Compound & Space group & System & Functional & Remark & Result & expt. \\
\hline
BaRhO$_6$I & P312, no. 149 & under 10 GPa pressure & HSE06 & doubtful: two programs disagree under PBEsol & lattice parameter a 5.122 angstrom; average nearest-neighbour interatomic distance 1.956 angstrom & - \\
AgYPo$_2$ & R$\bar{3}$m, no. 166 & - & r²SCAN & - & lattice parameter a 4.494 angstrom; lattice parameter c 21.62 angstrom; density ρ 8.098 g/cm³; average nearest-neighbour interatomic distance 3.145 angstrom & - \\
NiAgSn6 & R-3 & - & r²SCAN & - & lattice parameter a 6.445 angstrom; lattice parameter c 16.18 angstrom; density ρ 7.519 g/cm³; average nearest-neighbour interatomic distance 2.572 angstrom & - \\
Sc$_2$TiZnN & P4/mmm, no. 123 & - & r²SCAN & - & lattice parameter a 4.368 angstrom; lattice parameter c 4.141 angstrom; density ρ 4.565 g/cm³; average nearest-neighbour interatomic distance 2.304 angstrom; shortest Ti–neighbor distance in the first coordination shell 2.070 angstrom; longest center-to-vertex distance in the Ti coordination polyhedron 2.070 angstrom & - \\
Hf4TeSe3 & C2 & - & r²SCAN & - & lattice parameter a 5.102 angstrom; length of lattice vector b 12.51 angstrom; lattice parameter c 5.101 angstrom; density ρ 11.01 g/cm³; average nearest-neighbour interatomic distance 2.725 angstrom & - \\
CsZn4P2As & P4/mmm & - & PBEsol & - & lattice parameter a 4.062 angstrom; lattice parameter c 10.38 angstrom; density ρ 5.151 g/cm³; average nearest-neighbour interatomic distance 2.583 angstrom & - \\
langasite-type La$_3$Ga$_5$SnO$_{14}$ & - & -3% biaxial strain parallel to (0001) & HSE06 & - & lattice parameter a 8.032 angstrom; lattice parameter c 5.280 angstrom; density ρ 6.237 g/cm³; average nearest-neighbour interatomic distance 1.916 angstrom; shortest Ga–neighbor distance in the first coordination shell 1.804 angstrom; longest center-to-vertex distance in the Ga coordination polyhedron 1.855 angstrom & unstrained La3Ga5SnO14 (P321): a = 8.251, c = 5.146 Å (diffraction) \\
C$_6$H$_8$N$_2$O$_4$ & P2$_1$/c, no. 14 & - & r²SCAN+D3(BJ) & - & lattice parameter a 3.540 angstrom; length of lattice vector b 7.030 angstrom; lattice parameter c 15.58 angstrom; density ρ 1.479 g/cm³; average nearest-neighbour interatomic distance 1.113 angstrom; conventional unit cell angle β 94.60 ° & a = 3.699, b = 7.034, c = 16.161 Å (single crystal, 180 K, single-crystal X-ray diffraction, on the paper's own axes) \\
HfSi$_2$O$_6$ & C222, no. 21 & - & r²SCAN & - & lattice parameter a 5.164 angstrom; length of lattice vector b 9.816 angstrom; lattice parameter c 5.967 angstrom; density ρ 3.630 g/cm³; average nearest-neighbour interatomic distance 1.649 angstrom; shortest O–neighbor distance in the first coordination shell 1.612 angstrom & - \\
BaVCl$_6$ & R$\bar{3}$, no. 148 & moments aligned in the same direction & PBEsol & - & lattice parameter a 8.999 angstrom; lattice parameter c 8.019 angstrom; density ρ 3.552 g/cm³; average nearest-neighbour interatomic distance 2.409 angstrom & - \\
NbW3S4Se4 & P-6m2 & - & r²SCAN+D3(BJ) & - & lattice parameter a 3.267 angstrom; lattice parameter c 25.29 angstrom; density ρ 7.732 g/cm³; average nearest-neighbour interatomic distance 2.474 angstrom; shortest Nb–neighbor distance in the first coordination shell 2.558 angstrom; longest center-to-vertex distance in the Nb coordination polyhedron 2.558 angstrom & - \\
YbPdAs & P$\bar{6}$2m, no. 189 & - & r²SCAN & doubtful: two programs disagree under PBEsol & lattice parameter a 6.834 angstrom; lattice parameter c 4.191 angstrom; shortest Pd–neighbor distance in the first coordination shell 2.654 angstrom & a = 6.963, c = 3.917 Å (hexagonal ZrNiAl-type, 4 K, powder neutron diffraction) \\
TiAl$_3$Cu$_{12}$ & Fmm2, no. 42 & [100] axis strained uniaxially by -0.5% & r²SCAN & - & lattice parameter a 8.390 angstrom; length of lattice vector b 10.23 angstrom; lattice parameter c 9.066 angstrom; density ρ 7.608 g/cm³; average nearest-neighbour interatomic distance 2.525 angstrom; shortest Cu–neighbor distance in the first coordination shell 2.509 angstrom & - \\
rhombohedral double perovskite Ba$_2$BiSbO$_6$ & - & -0.5% biaxial strain parallel to (0001) & HSE06 & - & lattice parameter a 6.037 angstrom; lattice parameter c 14.77 angstrom; density ρ 7.493 g/cm³; average nearest-neighbour interatomic distance 2.176 angstrom; shortest Ba–neighbor distance in the first coordination shell 2.741 angstrom; longest center-to-vertex distance in the Ba coordination polyhedron 2.741 angstrom & unstrained Ba2BiSbO6 (R-3): a = 6.057, c = 14.781 Å (diffraction) \\
Ca2Ir4InGe3 & P-4m2 & - & r²SCAN & - & lattice parameter a 4.208 angstrom; lattice parameter c 10.55 angstrom; density ρ 10.50 g/cm³; average nearest-neighbour interatomic distance 2.630 angstrom; shortest Ca–neighbor distance in the first coordination shell 3.207 angstrom; longest center-to-vertex distance in the Ca coordination polyhedron 3.454 angstrom & - \\
BaIrAlO6 & P-31c & - & r²SCAN & - & lattice parameter a 5.104 angstrom; lattice parameter c 11.36 angstrom; density ρ 5.865 g/cm³; average nearest-neighbour interatomic distance 1.982 angstrom & - \\
SnGeSSe & Pmmn, no. 59 & - & PBEsol & - & lattice parameter a 3.972 angstrom; length of lattice vector b 5.649 angstrom; lattice parameter c 7.976 angstrom; density ρ 5.612 g/cm³; average nearest-neighbour interatomic distance 2.752 angstrom & - \\
LuCo$_3$CuC & P6/mmm, no. 191 & [0001] axis strained uniaxially by -0.8% & r²SCAN & - & lattice parameter a 4.955 angstrom; lattice parameter c 6.563 angstrom; density ρ 10.17 g/cm³; average nearest-neighbour interatomic distance 2.162 angstrom; shortest Lu–neighbor distance in the first coordination shell 2.791 angstrom; longest center-to-vertex distance in the Lu coordination polyhedron 3.281 angstrom & - \\
MgTi3N & Pm-3m & - & r²SCAN & - & lattice parameter a 4.183 angstrom; density ρ 4.127 g/cm³; average nearest-neighbour interatomic distance 2.265 angstrom & - \\
LaFeSi$_2$ & Cmcm, no. 63 & - & PBEsol & - & lattice parameter a 4.117 angstrom; length of lattice vector b 16.93 angstrom; lattice parameter c 4.015 angstrom; density ρ 5.953 g/cm³; average nearest-neighbour interatomic distance 2.498 angstrom & - \\
Pb$_2$ZrSnO$_6$ & P4/mmm, no. 123 & - & HSE06 & - & lattice parameter a 4.125 angstrom; lattice parameter c 8.175 angstrom; density ρ 8.598 g/cm³; average nearest-neighbour interatomic distance 2.210 angstrom & - \\
CuCl$_2$ & - & two-dimensional structure & r²SCAN & - & lattice parameter a 3.304 angstrom; length of lattice vector b 6.896 angstrom; average nearest-neighbour interatomic distance 2.279 angstrom; height difference Δz between the highest and lowest atoms 2.720 angstrom; shortest Cl–neighbor distance in the first coordination shell 2.279 angstrom; longest center-to-vertex distance in the Cl coordination polyhedron 2.279 angstrom & - \\
LaMn$_2$Si$_2$N & Cmmm, no. 65 & [100] axis strained uniaxially by -0.5% & PBEsol & - & lattice parameter a 5.555 angstrom; length of lattice vector b 5.596 angstrom; lattice parameter c 5.331 angstrom; density ρ 6.392 g/cm³; average nearest-neighbour interatomic distance 2.239 angstrom; shortest N–neighbor distance in the first coordination shell 1.971 angstrom & - \\
Co2Ni3Pt3Al4 & Pm & at 5 GPa & r²SCAN & - & lattice parameter a 5.337 angstrom; length of lattice vector b 2.761 angstrom; lattice parameter c 10.48 angstrom; density ρ 10.89 g/cm³; average nearest-neighbour interatomic distance 2.472 angstrom; shortest Pt–neighbor distance in the first coordination shell 2.518 angstrom & - \\
TiNb$_3$Co$_8$Al$_4$ & Pm$\bar{3}$m, no. 221 & - & PBEsol & - & lattice parameter a 5.860 angstrom; density ρ 7.476 g/cm³; average nearest-neighbour interatomic distance 2.531 angstrom & - \\
Nb$_6$MoRu & Pmmm, no. 47 & - & r²SCAN & - & lattice parameter a 3.239 angstrom; length of lattice vector b 6.451 angstrom; lattice parameter c 6.527 angstrom; density ρ 9.188 g/cm³; average nearest-neighbour interatomic distance 2.793 angstrom & - \\
In$_2$Al$_4$As$_3$Sb$_3$ & P3m1, no. 156 & - & r²SCAN & - & lattice parameter a 4.286 angstrom; lattice parameter c 21.07 angstrom; density ρ 4.594 g/cm³; average nearest-neighbour interatomic distance 2.594 angstrom & - \\
LaInZnTe3 & Cmcm & - & HSE06 & - & lattice parameter a 4.471 angstrom; length of lattice vector b 15.44 angstrom; lattice parameter c 12.06 angstrom; density ρ 5.600 g/cm³; average nearest-neighbour interatomic distance 2.908 angstrom & - \\
Al2In2PAsSb2 & Amm2 & - & r²SCAN & - & lattice parameter a 4.317 angstrom; length of lattice vector b 8.515 angstrom; lattice parameter c 12.18 angstrom; density ρ 4.695 g/cm³; average nearest-neighbour interatomic distance 2.549 angstrom & - \\
LaYNi4Ga2 & P-6m2 & +2.4% biaxial strain in the (0001) plane & r²SCAN & - & lattice parameter a 4.238 angstrom; lattice parameter c 9.083 angstrom; density ρ 7.076 g/cm³; average nearest-neighbour interatomic distance 2.544 angstrom; shortest La–neighbor distance in the first coordination shell 2.793 angstrom; longest center-to-vertex distance in the La coordination polyhedron 3.426 angstrom & - \\
HfTiMoCo & P4mm, no. 99 & - & PBEsol & - & lattice parameter a 3.127 angstrom; lattice parameter c 6.218 angstrom; density ρ 10.41 g/cm³; average nearest-neighbour interatomic distance 2.667 angstrom & - \\
α-MnMoO4-type CrVO4 & C2/m & at 1.5 GPa & r²SCAN & - & lattice parameter a 9.769 angstrom; length of lattice vector b 8.813 angstrom; lattice parameter c 6.812 angstrom; density ρ 3.967 g/cm³; average nearest-neighbour interatomic distance 1.745 angstrom; shortest Cr–neighbor distance in the first coordination shell 1.898 angstrom & - \\